{"compound": "KLaO6Zr2", "space_group": "P4/mmm", "method": "PBEsol", "lattice constant a [angstrom]": 4.093, "lattice constant c [angstrom]": 8.306, "crystal density [g/cc]": 5.446, "mean nearest-neighbour (NN) spacing [angstrom]": 2.217}
{"compound": "Sb2SeTe2", "system": "sheet", "method": "PBEsol", "remark": "doubtful", "ionization energy [eV]": 4.9}
{"compound": "MgO2Zn", "space_group": "Pmm2", "method": "PBEsol+U", "V/N [Å3/atom]": 12}
{"compound": "O3PbZr", "space_group": "Pm-3m", "system": "under 20 GPa", "method": "HSEsol", "calculated bandgap [eV]": 3.4}
{"compound": "LuO3Sc", "space_group": "R-3c", "method": "PBEsol", "electron effective mass m* [m₀]": 0.62}
{"compound": "η2-AlCu", "system": "uniaxial [001] strain of -1.2%", "method": "LDA", "V/N [Å3/atom]": 13, "experiment": "unstrained AlCu (C2/m): volume 14.03 Å³/atom (diffraction)"}
{"compound": "NiCu", "space_group": "Cmmm", "method": "r2SCAN", "average band velocity magnitude at E_F [10⁵ m/s]": 3.448}
{"compound": "MoS4V", "space_group": "P-6m2", "system": "+1% biaxial strain parallel to (0001)", "method": "r2SCAN", "D(E) averaged from about 0.2 eV below to about 0.2 eV above E_F [states/eV per atom]": 0.135, "near-E_F spin polarization [%]": -55.85, "largest on-site spin moment [μB]": 0.992}